Calculated properties

## PdPb2 (space group I4/mcm), +1.5% biaxial strain in the (001) plane
PET-OMat-S (machine-learned potential) results
strain energy: 2.389 meV/atom
average in-plane stress (σxx + σyy)/2 (tensile > 0): 0.909 GPa

## Cu₄SnSiO₈ (space group P2/m)
PET-OMat-S (machine-learned potential) results
volume per atom: 10.5 A^3/atom

## Al₃PAs₂ (space group P3m1), pressure: 1 GPa
DFT (PBEsol) results
volumetric strain: -1.258 %

## wurtzite Si₀.₅Ge₀.₅ (space group P6₃mc)
DFT (PBEsol) results
E_f: 0.04 eV per atom

## Ta₄MoC₅ (space group C2/m)
DFT (PBEsol) results
computed energy band gap: 0.00 eV

## PbAl₂HfO₆ (space group I4̄2m), pressure: 10 GPa
DFT (PBE) results
volume per atom: 10.1 A^3/atom

## dyscrasite (Ag₃Sb) (space group Pmm2)
r2SCAN meta-GGA results
mean density of states in a window of roughly ±0.2 eV centred on EF: 0.274 states/eV per atom
average vF: 9.541 10⁵ m/s

## B1 lead sulfide
DFT (PBE) results
electron band mass: 0.13 mₑ
expt.: electron mass = 0.16 m_e (halite)

## Zr4CN2 (space group I4/mmm)
DFT (PBEsol) results
remark: doubtful
volume per atom: 13.8 A^3/atom

## full-Heusler Co₂FeAl, +1.5% uniaxial strain parallel to [001]
WC results
average vF: 6.157 10⁵ m/s
maximum spin magnetic moment on a single atom: 2.761 Bohr magnetons
expt.: CoFe0.5Al0.5 (Pm-3m): ordered moment = 2.68 μB (film, 10 nm, for Fe, 300 K, XMCD sum rules)

## Fe₈Co₇Pt (space group P4/mmm)
r2SCAN meta-GGA results
total magnetic moment per atom: 2.32 Bohr magnetons per atom

## B₂AlAsSb₂ (space group P3m1)
r2SCAN meta-GGA results
electron band mass: 0.33 mₑ

## 3R-tungsten disulfide (space group R3m)
DFT (PBE) results
remark: doubtful: it includes the strain energy of another functional's geometry
total energy per atom referenced to the 2H (trigonal prismatic) polymorph: 1.27 meV/atom

## K₂PdCl₄ (potassium tetrachloropalladate(II)) (space group P4/mmm)
DFT (PBE) results
remark: doubtful
lattice constant c: 4.215 Å
expt.: a = 7.05, c = 4.11 Å (H1_5 type)

## ScYO3 (space group R-3c), at 5 GPa
DFT (PBE) results
unit-cell edge length a: 5.707 Å
lattice constant c: 14.62 Å
ρ_calc: 4.396 g cm⁻³
mean nearest-neighbor separation: 2.017 Å
shortest O–neighbor distance in the first coordination shell: 1.962 Å
maximum distance from O to its first-shell neighbors: 1.962 Å
expt.: ScYO3 (perovskite, Pnma) at ambient pressure: density = 4.931 g/cm³ (from unit-cell volume)

## TbNi₅Sb (space group R3̄m)
DFT (PBE) results
E_f: -0.37 eV per atom